formula  space group  system  theory  remark  result  experiment
Pt$_{3}$AgCu$_{8}$(001) slab  No. 12  t$_{film}$ = 6.4 Å  PET-OMat-S (machine-learned potential)  doubtful: the cells may differ in a second way, such as a distortion that only some of them made, so their differences needn't come from the stated change  surface energy 1.51 J m-2  -
Cu$_{2}$Sb$_{3}$(10$\bar{1}$0) slab  No. 167  t$_{film}$ = 8.1 Å  HISS  -  calculated bandgap 0.00 eV  -
beta-InSe  P63/mmc  Re substituting for Se, 6.25% Re  LC-ωPBE  -  calculated largest energy gap near the Fermi level 4.505 eV; calculated energy gap between occupied and unoccupied states 4.505 eV; total spin moment per cell 3 μB; maximum local spin moment 2.543 μB  undoped InSe (P63/mmc): band gap 1.34 eV (single crystal, 17 K, optical absorption edge)
SrAl$_{2}$Te$_{4}$  No. 66  Sb replacing Te (SbTe) (site 2 of 2), 1-in-24 replacement  PBEsol  doubtful: the moment doesn't fit the electron count, so bands are partly filled on this k-mesh  calculated largest energy gap near the Fermi level 1.051 eV; calculated energy gap between occupied and unoccupied states 0.000 eV  -
Ta2CN  P-6m2  neutral C-on-N antisite, 32-atom cell, from the pure elements  PET-MAD-S 1.6 (machine-learned potential)  -  defect formation energy 2.21 eV  -
Mn$_{3}$Ga$_{4}$  No. 166  -  PBEsol  -  average DOS within approximately ±0.2 eV of the Fermi level 0.530 states/eV per atom; spin polarisation near the Fermi level -45.31 %; G$_{Hill}$ 49.46 GPa; Young's modulus (Voigt–Reuss–Hill average) 130.7 GPa; elastic modulus C$_{11}$ 214.7 GPa; elastic modulus C$_{12}$ 113.2 GPa  -
rock-salt RbBr  -  I replacing Br (IBr), 1-in-16 replacement  WC  doubtful: it includes the strain energy of another functional's geometry  ΔE$_{sub}$ 0.49 eV  -
BaN$_{6}$(010) slab  No. 11  t$_{film}$ = 10.8 Å  HISS  -  calculated minimum vertical band gap 5.496 eV  -
Rb$_{3}$KAu$_{2}$Sb$_{2}$  No. 6  neutral K vacancy (VK), 32 atoms per supercell  DD-r2SCANH  doubtful  total spin moment per cell 1 μB  -
ZrMoS$_{4}$  No. 164  Br replacing S (BrS) (site 4 of 4), 1-in-32 replacement  HSE06  doubtful: it includes the strain energy of another functional's geometry  ΔE$_{sub}$ 0.96 eV  -
CuCdAlS3  Cm  (010) surface, 3.8 Å film  vdW-DF2  -  electron affinity χ 3.50 eV  -
TiCoSi  No. 157  Re replacing Si (ReSi) (next to 6 Co and 3 Ti), 1-in-9 replacement  PET-OMAD-S (machine-learned potential)  -  ΔE$_{sub}$ 2.73 eV  -
Na$_{4}$SnSe$_{4}$(101) slab  No. 114  t$_{film}$ = 10.8 Å  HSEsol  -  ionization potential 5.30 eV  -
Cs$_{2}$MgSnS$_{4}$  No. 121  -  PBEsol  -  G$_{Hill}$ 12.57 GPa; Young's modulus (Voigt–Reuss–Hill average) 32.09 GPa; elastic modulus C$_{11}$ 43.02 GPa; elastic modulus C$_{12}$ 9.22 GPa; elastic modulus C$_{13}$ 7.21 GPa; elastic modulus C$_{33}$ 92.98 GPa  -
Ba$_{4}$Zn$_{3}$Ge  No. 25  Sn replacing Ge (SnGe), 1-in-4 replacement  vdW-DF2  doubtful: it includes the strain energy of another functional's geometry  ΔE$_{sub}$ -0.16 eV  -
Ba$_{3}$Pt$_{7}$Sn$_{2}$  No. 12  -  HSE06  -  average DOS within approximately ±0.4 eV of the Fermi level 0.312 states/eV per atom  -
PaCl4  I41/amd  (001) surface, 5.6 Å film  HSE06  -  electron affinity χ 4.07 eV  -
MgLa$_{2}$FeO$_{6}$  No. 148  neutral O self-interstitial (O$_{i}$), 40 atoms per supercell  PBEsol  -  average DOS within approximately ±0.4 eV of the Fermi level 0.341 states/eV per atom; spin polarisation near the Fermi level -99.83 %; total spin moment per cell 8 μB; maximum local spin moment 1.664 μB  -
Sc2PdCuAl4  Amm2  Zr substituting for Sc (next to 10 Al and 3 Cu), 1 in 8  r2SCAN  -  ΔE$_{sub}$ 0.12 eV  -
AsSe$_{2}$  No. 12  freestanding sheet, 2 layers thick  r2SCAN+D3(BJ)  doubtful  ionization potential 5.00 eV  -
TaMoN  No. 129  La replacing Ta (LaTa), 1-in-8 replacement  r2SCAN+SOC  -  ΔE$_{sub}$ 1.71 eV  -
Y$_{2}$FeGa$_{6}$(111) slab  No. 225  t$_{film}$ = 19.8 Å  HSE06  doubtful: it includes the strain energy of another functional's geometry  surface energy 0.93 J m-2  -
Zr$_{8}$NO$_{2}$  -  slab cut parallel to the (10$\bar{1}$0) plane, ca. 12 Å thick, in the ordered crystal's own setting  HSE06  -  calculated bandgap 0.00 eV  -
FrRbK2BrCl3  Pm  -  r2SCAN  -  average distance d$_{avg}$ from Cl to the 6 nearest atoms 3.322 angstrom; average distance d$_{avg}$ from Br to the 6 nearest atoms 3.393 angstrom  -